Computed values

PET-MAD-S 1.6 (machine-learned potential) run on In3AlGaAs5 in Cm, No. 8 finished: volume = 26.1 Å³ per atom
PET-OMAD-S (machine-learned potential) run on YZn3PAs2 in P-6m2, No. 187, (11-20) in-plane biaxial strain of +0.75% finished: volume = 25.5 Å³ per atom
CHGNet 0.3.0 (machine-learned potential) run on TaNbSiGe in Pmm2, at 1.5 GPa (remark: doubtful: it relaxed to a cell whose proportions differ from the given one's by over 8%) finished: volume = 16.6 Å³ per atom
r²SCAN run on MnP-type nickel germanide, ε_[100] = +1.6%, uniaxial finished: volume = 13.4 Å³ per atom [expt.: unstrained NiGe (Pnma): volume = 13.40 Å³/atom (diffraction)]